DFT results

## chalcopyrite copper aluminum disulfide [I-42d, #122], structure relaxed at the r²SCAN level
DD-RSH-CAM with spin-orbit coupling results
computed smallest direct gap: 3.94 eV
experiment: band gap = 3.5 eV (chalcopyrite, direct)

## orthorhombic ScSI [Pmmn, #59], lattice parameters and atomic positions from r2SCAN+rVV10
hybrid DFT (HSE06) results
computed smallest direct gap: 2.74 eV

## orthorhombic LuNiSi3 [Cmmm, #65]
rev-vdW-DF2 results
ΔHf: -0.7 eV atom⁻¹

## Ru2TiGe [Fm-3m]
DFT (r2SCAN) results
ΔHf: -0.8 eV atom⁻¹

## NaCl-type strontium selenide
DFT (r2SCAN) results
average volume per atom: 31 Å³/atom
experiment: volume = 30.23 Å³/atom (diffraction)

## rhombohedral thallium bismuth sulfide [R-3m, #166]
B3LYP results
unit-cell edge length a: 4.206 angstrom
lattice parameter c: 22.745 angstrom
experiment: a = 4.104, c = 21.872 Å (295 K, diffraction)

## Dy3Ga5O12 [Ia-3d]
r2SCAN+D3 results
remark: of the electrons alone, at long wavelengths
refractive index: 1.96
double refraction: 0.000

## Heusler Ru2HfSn
rVV10 results
ΔHf: -0.6 eV atom⁻¹